DFT-PBEsol predicts that Ca2N2S [C2/c] (under uniaxial strain of -0.8% in the [010] direction) has a mean atomic volume of 17 Å³ per atom.
hybrid DFT (HSE06) gives scheelite-type CaMoO4 [I41/a] a mean atomic volume of 13 Å³ per atom. In experiments on it, the volume is 12.99 Å³/atom (298 K, diffraction).